DFT results

## orthorhombic Ni2SnY2 in Immm
WC results
calculated band gap: 0.00 eV

## tetragonal PtRh5 in P4/mmm
HSE results
formation energy: -0.01 eV/atom

## monoclinic Cd4MgSe5TeZn in Cm
r2SCAN+D3(BJ) results
formation energy: -0.80 eV/atom

## rhombohedral MgSe4Zn3 in R3m, using the CdZn3Se4 cell parameters
CAM-B3LYP results
calculated smallest direct gap: 4.891 eV

## tetragonal CuGaMg4 in I422, -1.5% (100) biaxial strain
GGA-PBEsol results
remark: doubtful
energy relative to the unstrained cell: 1.523 meV/atom

## tetragonal CuGaNi2 in P4/mmm, shear strain of +2.25% between the [110] and [001] directions
HSE results
density of states within about 0.2 eV of the Fermi level: 0.215 states/eV per atom
energy relative to the unstrained cell: 1.999 meV/atom
shear stress: 2.514 GPa

## TaTiW6 in P4/mmm
GGA-PBEsol results
resistivity at 300 K: 4.5 μΩ cm

## rhombohedral AlIn3O6 in R3
r²SCAN results
lowest optical phonon at the zone centre (negative if imaginary): 138.3 cm⁻¹
mean electronic relative permittivity: 4.131
long-wavelength refractive index (mean over directions): 2.033
birefringence (extraordinary less ordinary index): -0.055

## hexagonal Al2Ta in P6222, at 10 GPa
GGA-PBEsol results
density of states within about 0.2 eV of the Fermi level: 0.662 states/eV per atom

## tetragonal F2Sr2Te in I4/mmm
r²SCAN results
formation energy: -3.36 eV/atom

## AsPTe3 in P2/m
rVV10 results
bulk modulus: 38 GPa

## cubic BeS4Zn3 in P-43m, uniaxial ε_[001] = +1.6%, ε_⊥ = 0
GGA-PBEsol results
energy relative to the unstrained cell: 1.463 meV/atom
uniaxial stress, positive in tension: 1.855 GPa

## In2Al2P3Sb in Amm2
GGA-PBEsol results
formation energy: -0.25 eV/atom

## monoclinic Ge5Si3 in Cm, +2% equibiaxial strain in (010), other strain components zero
r²SCAN results
energy relative to the unstrained cell: 10.70 meV/atom
mean in-plane stress, positive in tension: 3.782 GPa

## trigonal Cd5MgSe2Te4 in P3m1
AM05 results
remark: doubtful: it includes the strain energy of another functional's geometry
formation energy: -0.52 eV/atom

## tetragonal C2Sr in P42/mnm
r2SCAN+rVV10 results
volume: 20.4 Å³/atom
observed: C2Sr (I4/mmm): volume = 19.09 Å³/atom (diffraction)

## monoclinic K2S3SbScTe in Pm
SevenNet-0+D3(BJ) (machine-learned potential) results
volume: 26.1 Å³/atom

## monoclinic CdNaO2Tl in C2/m
MACE-MPA-0 (machine-learned potential) results
formation energy: -1.04 eV/atom

## hexagonal Ag4CaNi in P-6m2
GGA-PBEsol results
bulk modulus: 93 GPa

## tetragonal Cs2HgSe4Si in I-4
r²SCAN results
formation energy: -0.92 eV/atom

## BaSrMg4Ag6 in P6/mmm
OFR2 results
density of states within about 0.4 eV of the Fermi level: 0.469 states/eV per atom

## cubic AgPd6Pt in Fm-3m, using the PtPd6Cu cell parameters
r²SCAN results
density of states within about 0.2 eV of the Fermi level: 1.360 states/eV per atom

## Nb2C in P-3m1, -2.4% uniaxial strain along [0001]
HSE results
remark: without LO-TO splitting
highest zone-center phonon: 647 cm-1

## tetragonal NbPt4 in I4/m
r²SCAN results
volume: 15.6 Å³/atom

## V3Mo in Fm-3m
M11-L results
density of states within about 0.2 eV of the Fermi level: 1.377 states/eV per atom
mean Fermi velocity: 4.148 10⁵ m/s

## AlGaSb2O8 in P2, +1% biaxial strain in the (001) plane, other dimensions held
GGA-PBEsol results
calculated smallest direct gap: 1.617 eV

## MoAgNi2 in I-4m2, on the lattice of MoRuNi2
r²SCAN results
resistivity times mean free path, ρλ (mean over directions): 9.824 10⁻¹⁶ Ω m²
resistivity times mean free path, ρλ (in the basal plane): 7.686 10⁻¹⁶ Ω m²
resistivity times mean free path, ρλ (along c): 22.13 10⁻¹⁶ Ω m²

## rhombohedral CNH6F in R3m, +0.5% (0001) biaxial strain
r2SCAN+D3(BJ) results
volume: 8.2 Å³/atom

## tetragonal B2CLaPd2 in I4/mmm
MS-PBEl results
formation energy: -0.56 eV/atom

## monoclinic Br2CaI4Th in C2
r2SCAN+D3(BJ) results
mean distance from I to its 2 nearest neighbours: 3.094 Å
mean distance from Br to its 2 nearest neighbours: 2.873 Å

## SrCaAl4O8 in Pm
vdW-DF results
remark: doubtful
hole mass (harmonic mean over directions): 1.099 m_e

## rhombohedral Br3SnTl in R-3
rVV10 results
density: 4.895 g/cm³
mean distance to the nearest neighbour: 3.061 Å
lattice constant a: 7.841 Å
lattice constant c: 21.51 Å
mean distance from the Br site to its first shell of neighbours: 3.013 Å